First-principles data

With MACE-MPA-0 (machine-learned potential), we obtain for LiCdPO$_4$ (I$\bar{4}$, tetragonal) an incompressibility of 55 GPa.
With PET-MAD-S 1.6 (machine-learned potential), we obtain for MgZnO$_2$ (Pmm2, orthorhombic) an incompressibility of 134 GPa.
Calculations on ScInN$_2$ (P$\bar{6}$m2, hexagonal) with PET-OMat-S (machine-learned potential) yield an incompressibility of 147 GPa.
Calculations on rock-salt SnSb (Fm$\bar{3}$m, cubic) with PBE yield an incompressibility of 49 GPa.
With SevenNet-0 (machine-learned potential), we obtain for TiTaNbO$_6$ (C2/m, monoclinic) an incompressibility of 198 GPa.
Calculations on hcp Ir (P63/mmc) with PBEsol yield an incompressibility of 388 GPa. In experiments on Ir (phase not stated), the bulk modulus is 355 GPa (298 K, isothermal).
Calculations on CdSe (F$\bar{4}$3m, cubic) (keeping the CdS lattice) with optB88-vdW yield an incompressibility of 85 GPa. Experiment gives unstrained CdSe (P63mc) a bulk modulus of 55 GPa.
With SevenNet-0 (machine-learned potential), we obtain for MgGaAlSe$_4$ (I$\bar{4}$, tetragonal) an incompressibility of 34 GPa.
With MACE-MPA-0 (machine-learned potential), we obtain for CaAl$_2$TiO$_6$ (P4/mmm, tetragonal) an incompressibility of 187 GPa.
Calculations on Sc$_6$Se$_2$Te$_7$ (C2/m, monoclinic) with PET-OMat-S+D3(BJ) (machine-learned potential) yield an incompressibility of 32 GPa.
With r2SCAN, we obtain for Cs$_2$TaNbO$_6$ (P4/mmm, tetragonal) an incompressibility of 188 GPa.
With GFN1-xTB (tight binding), we obtain for rhombohedral graphite (C) (initial structure: C2/m) an incompressibility of 181 GPa. As measured, C (diamond, Fd-3m) has a bulk modulus of 443 GPa.
With PBEsol, we obtain for Lu$_2$InGaO$_6$ (R3, rhombohedral) an incompressibility of 170 GPa.
With PBEsol, we obtain for InAlP2 (P3m1) (on the lattice of InAlAs2) an incompressibility of 45 GPa.
With GFN1-xTB (tight binding), we obtain for B$_2$NP (P$\bar{6}$m2, hexagonal) (remark: doubtful: it relaxed to a cell whose proportions differ from the given one's by over 8%) an incompressibility of 108 GPa.
With WC, we obtain for B1 HfC an incompressibility of 256 GPa. Experimentally, HfC (Fm-3m) has a bulk modulus of 241 GPa (298 K).
Calculations on Ba$_2$AsVO$_6$ (Amm2, orthorhombic) with MACE-MPA-0 (machine-learned potential) yield an incompressibility of 62 GPa.
With MACE-MPA-0 (machine-learned potential), we obtain for MgLa$_2$GeO$_6$ (P4/mmm, tetragonal) an incompressibility of 167 GPa.
With SevenNet-0 (machine-learned potential), we obtain for Pb$_3$HfTi$_2$O$_9$ (P4mm, tetragonal) (remark: doubtful: it relaxed to a cell whose proportions differ from the given one's by over 8%) an incompressibility of 62 GPa.
Calculations on ScLuO$_3$ (R$\bar{3}$c, rhombohedral) with PBEsol yield an incompressibility of 141 GPa.
With optB88-vdW, we obtain for Zn (Fmmm, orthorhombic) an incompressibility of 57 GPa. Experimentally, Zn (P63/mmc) has a bulk modulus of 69.4 GPa.
Calculations on PbSi2 (P3m1) with PET-OMat-S (machine-learned potential) yield an incompressibility of 49 GPa.
Calculations on WVN2 (Pmm2) with PBEsol yield an incompressibility of 378 GPa.
With PET-OMAD-S (machine-learned potential), we obtain for SnPb$_4$CGe$_4$ (R3m, rhombohedral) an incompressibility of 47 GPa.
Calculations on MnFePtNi (P4mm) with PET-OMat-S (machine-learned potential) yield an incompressibility of 178 GPa.
Calculations on zinc-blende SiGe with GFN1-xTB (tight binding) yield an incompressibility of 76 GPa.
With PET-MAD-S 1.6 (machine-learned potential), we obtain for Hg$_3$ZnSeTe$_3$ (R3m, rhombohedral) an incompressibility of 42 GPa.
Calculations on PtNi$_3$Ge$_2$Si$_2$ (Pm, monoclinic) with PET-OMat-S (machine-learned potential) yield an incompressibility of 149 GPa.
Calculations on InBSb$_2$ (R3m, rhombohedral) with PET-OMAD-S (machine-learned potential) yield an incompressibility of 56 GPa.
With PET-MAD-S 1.6 (machine-learned potential), we obtain for Ti2Si2MoC5 (R3m) an incompressibility of 191 GPa.
With r2SCAN, we obtain for Ge$_2$TeS (P4/mmm, tetragonal) an incompressibility of 58 GPa.
Calculations on CdZnGa4O8 (C2/m) with GFN1-xTB (tight binding) yield an incompressibility of 97 GPa.